Calculated properties

crystal	symmetry	system	theory	remark	volume [Å³/atom]	experimental value
SnGe2Si5	R3m	-	SevenNet-l3i5 (machine-learned potential)	-	22.9	-
tetragonal Ga3PAs2	I-4m2, tetragonal	ε_biax = +1.2% in the (001) plane	DFT-r2SCAN	-	22.2	-
hexagonal LaGaAl	P-6m2, hexagonal	-	WC	-	24.0	-
MgHf2Ti	P4/mmm	-	DFT-PBEsol	-	20.4	-
tetragonal Sc3CuIn2	P4/mmm, tetragonal	-	DFT-r2SCAN	-	20.6	-
orthorhombic Ca3TaN3	Cmcm, orthorhombic	-	MACE-MPA-0 (machine-learned potential)	-	17.0	-
CoIr7	Fm-3m	-	DFT-PBEsol	-	13.7	-
Ta2CoRu5	I4/mmm	at 1.5 GPa	DFT-HSE06	-	13.8	-
monoclinic Tl2SnHg2Te4	C2/m, monoclinic	-	DFT (LDA)	-	30.7	-
tetragonal ordered Ba0.5Sr0.5CdSi0.75Ge0.25	I4mm, tetragonal	-	GAM	-	27.9	-
orthorhombic RuOI2	Immm, orthorhombic	-	r2SCAN+rVV10	-	24.3	-
tetragonal ordered Ga0.2In0.8P0.4As0.6	I-4m2, tetragonal	-	B3LYP	-	27.4	-
rhombohedral BaSnO3	R-3c, rhombohedral	-	rigid-ion Morse (force field)	doubtful	14.0	BaSnO3 (Pm-3m): volume 13.87 Å³/atom (diffraction)
Si	Ia-3	-0.8% biaxial strain in the (001) plane	DFT-PBEsol	-	17.7	unstrained Si (Ia-3): volume 18.26 Å³/atom (diffraction)
tetragonal Zn2GeO4	I-42d, tetragonal	-	DFT (LDA)	-	11.4	Zn2GeO4 (R-3): volume 13.41 Å³/atom (diffraction)
cubic ordered Sn0.875Si0.125	P-43m, cubic	-	DFT-PBEsol	-	32.6	-